First-principles data

DFT (r2SCAN) run on SrCuF4 [I4/mcm], (112) surface, ending in F over 2 F, F and Sr2Cu2, from the bulk band edges finished: ionization potential (IP) = 7.2 eV
hybrid DFT (HSE06) run on diantimony triselenide (Sb2Se3) [C2/m], (20-1)-oriented surface, top layer SbSe, then Se and Sb, from the bulk band edges finished: ionization potential (IP) = 4.9 eV; vs measured: Sb2Se3 (orthorhombic, Pbnm setting, Pnma): ionisation energy = 5.13 eV ((100) face, XPS valence band edge and secondary electron cut-off)
DFT (r2SCAN) run on β-anhydrous magnesium sulfate, (100)-oriented surface, top layer a half layer of Mg, then 3 O, from the bulk band edges finished: ionization potential (IP) = 7.4 eV
r2SCAN+U run on CrWF6 [R-3], (10-14)-oriented surface, top layer F, then F and CrWF2, from the bulk band edges finished: ionization potential (IP) = 6.6 eV
DFT (r2SCAN) run on Ba2Ge [Pnma], (001)-oriented surface, top layer Ba, then Ge, from the bulk band edges finished: ionization potential (IP) = 1.9 eV
DFT (r2SCAN) run on Ruddlesden-Popper K3Zn2F7, (101)-oriented surface, top layer a half layer of K, then F, K and F, from the bulk band edges finished: ionization potential (IP) = 5.8 eV
hybrid DFT (HSE06) run on BaMg2F6 [P4/mmm], (100) surface, ending in BaF2 over Mg2F4, from the bulk band edges finished: ionization potential (IP) = 8.4 eV
hybrid DFT (HSE06) run on RbNdW2O8 [C2/c], (20-1)-oriented surface, top layer O (out of 3 O), then 2 O (out of 3 O), W, O, RbNd, O, W, 3 O, 3 O and W, from the bulk band edges (remark: 4f levels left out) finished: ionization potential (IP) = 7.7 eV
hybrid DFT (HSE06) run on PtGeSeS2 [C2/m], (20-1)-oriented surface, top layer Se, then Pt, from the bulk band edges finished: ionization potential (IP) = 6.1 eV
hybrid DFT (HSE06) run on lithium yttrium double tungstate (LiYW2O8) [P2/c], (011)-oriented surface, top layer a half layer of Li2O2, then O, from the bulk band edges finished: ionization potential (IP) = 8.8 eV
hybrid DFT (HSE06) run on Hg2SnSiP4 [I-4], (101)-oriented surface, top layer a half layer of P, then Hg, P and Sn, from the bulk band edges finished: ionization potential (IP) = 5.0 eV
r2SCAN+rVV10 run on Zn3BeTe4 [P-43m], (110)-oriented surface, top layer ZnBeTe2, then Te, from the bulk band edges finished: ionization potential (IP) = 5.4 eV